Simulation summary

thortveitite-type indium disilicate / DFT-PBEsol / V/N 12 Å^3/atom; vs measured: volume = 11.89 Å³/atom (300 K, diffraction)
Ba4PbO5 (I4) / DFT (r2SCAN) / V/N 21 Å^3/atom
InSn3O (No. 221), +2% biaxial strain in the (001) plane / DFT-PBEsol / V/N 23 Å^3/atom
RbB2NbO6 (R-3) / MACE-MPA-0 (machine-learned potential) (remark: doubtful) / V/N 14 Å^3/atom; vs measured: RbB2NbO6 (Pc): volume = 13.71 Å³/atom (diffraction)
PInO3 (Cmc21) / r²SCAN+D3(BJ)-ATM / V/N 13 Å^3/atom
Rb2Li2GeO4 (C2/m) / DFT (r2SCAN) / V/N 12 Å^3/atom
MgAl2O4 (Cmcm) / GAM / V/N 9 Å^3/atom; vs measured: MgAl2O4 (Fd-3m): volume = 9.87 Å³/atom (diffraction)
NbRb3O4 (No. 44) / MACE-MPA-0 (machine-learned potential) / V/N 25 Å^3/atom
barium zincate (No. 63) / DFT (LDA) / V/N 15 Å^3/atom; vs measured: BaZnO2 (P3121): volume = 16.84 Å³/atom (diffraction)
cadmium hafnate (No. 148) / SevenNet-l3i5 (machine-learned potential) / V/N 14 Å^3/atom
BaLa2O4 (Fd-3m) / MACE-MPA-0+D3(BJ) (machine-learned potential) / V/N 21 Å^3/atom
FeMn2Nb3 (No. 123) / DFT-PBEsol / V/N 14 Å^3/atom